[HSE] Na3BiO4 (P2/c): theoretical smallest direct gap = 2.76 eV, theoretical Eg^SOC = 2.65 eV [lab value: band gap 2.61 eV (monoclinic, powder)]
[r²SCAN] Mg4ZrN4 (P-1), N_{i} defect: Eb of one added N atom = -1.38 eV, volume change on inserting one N atom = 4.3 Å3, change in total magnetic moment of the cell on adding one N atom = 1 μB
[derived from the study of a defect (r2SCAN, against HSE06's band edges), and from the study of self-trapping (r2SCAN, with the carrier's self-interaction removed)] zircon-type ScPO4 (I41/amd): hole-to-proton replacement energy = -1.31 eV
[r²SCAN] CuMg2InSe4 (Pmn21): compression modulus = 54 GPa
[a search for hops corrected in HSE06 (with a learned potential, which alone relaxed some or all structures)] Tl4CaCl6 (R-3c): Cl vacancy migration barrier along the lowest-energy path (HSE06) = 0.429 eV
[r²SCAN] Sc4CN(11-1) (P2/m): WF = 3.04 eV
[r2SCAN+D4] GeSiTe3(10-13) (P-31m): WF = 4.91 eV
[r²SCAN] L10 FePd(100): E_surf = 1.94 J/m^2
[r²SCAN] Zr2Fe2Co15 (R-3m): compression modulus = 186 GPa
[r2SCAN+rVV10] In4Sb2Se9(101) (P21/m): EA (semi-local DFT) = 3.95 eV, ionisation energy I at the semilocal level = 5.23 eV
[r2SCAN+rVV10] CuHgInTe3 (Cm), neutral Cu vacancy, Cu-rich: formation energy = 0.33 eV
[DD-r2SCANH with spin-orbit coupling] BaYCl5 (C2/c): DD-r²SCANH Eg(min. direct) − Eg(fundamental) = 0.08 eV